DFT results

[DFT (LDA)] NiCu intermetallic in #141, with the lattice vectors of AuCu: total magnetic moment per atom = 0.20 Bohr magnetons per atom
[hybrid DFT (HSE06)] Ir2NiAu2 in R-3m: total magnetic moment per atom = 0.14 Bohr magnetons per atom
[BEEF-vdW] L12 Pt₃Cr in #221, biaxially strained by -1.5% in the (001) plane: total magnetic moment per atom = 0.69 Bohr magnetons per atom [experimental value: unstrained Pt3Cr (Cu3Au type, Pm-3m): saturation moment per atom = 0.545 μB (0 K, ordered state)]
[HISS] MnGa intermetallic in #63: total magnetic moment per atom = 2.08 Bohr magnetons per atom
[MS-B86bl] vanadium ruthenium fluoride (VRuF₆) in #148: total magnetic moment per atom = 0.12 Bohr magnetons per atom
[DFT (r2SCAN)] kagome iron germanide: total magnetic moment per atom = 1.10 Bohr magnetons per atom [experimental value: FeGe (cubic B20, P213): saturation moment per atom = 0.5 μB]
[hybrid DFT (HSE06)] Fe₃Pt₂Ni intermetallic in #123 (remark: doubtful: the cells may be in different spin or electronic states, so their differences needn't come from the stated change): total magnetic moment per atom = 1.96 Bohr magnetons per atom
[r2SCAN+rVV10] ZnV2Te4 in C2/m: total magnetic moment per atom = 0.57 Bohr magnetons per atom